{"compound": "intermetallic Li2LaGa", "space_group": "Fm-3m", "method": "RPBE+D3", "volume per atom [Å3/atom]": 21.1}
{"compound": "bismuth arsenide BiAs", "space_group": "R3m", "method": "DFT (PBE)", "volume per atom [Å3/atom]": 29.1}
{"compound": "MoSnS4", "space_group": "P-6m2", "method": "DFT-LDA", "volume per atom [Å3/atom]": 18.7}
{"compound": "SiZrO4", "space_group": "R-3m", "method": "MACE-MPA-0+D3(BJ) (machine-learned potential)", "volume per atom [Å3/atom]": 9.5, "experimental value": "SiZrO4 (I41/amd): volume = 10.90 Å³/atom (diffraction)"}
{"compound": "Ga3PSb2", "space_group": "Imm2", "method": "DFT-LDA", "volume per atom [Å3/atom]": 24.8}
{"compound": "θ-TaN", "space_group": "P-6m2", "method": "DFT-LDA", "volume per atom [Å3/atom]": 10.4, "experimental value": "volume = 10.78 Å³/atom (diffraction)"}
{"compound": "L10 FePd", "space_group": "P4/mmm", "method": "EAM (force field)", "volume per atom [Å3/atom]": 13.4}
{"compound": "ordered Ga0.5Al0.5As", "space_group": "P3m1", "system": "under biaxial strain of -2.4% in the (0001) plane", "method": "GFN1-xTB (tight binding)", "volume per atom [Å3/atom]": 22.0}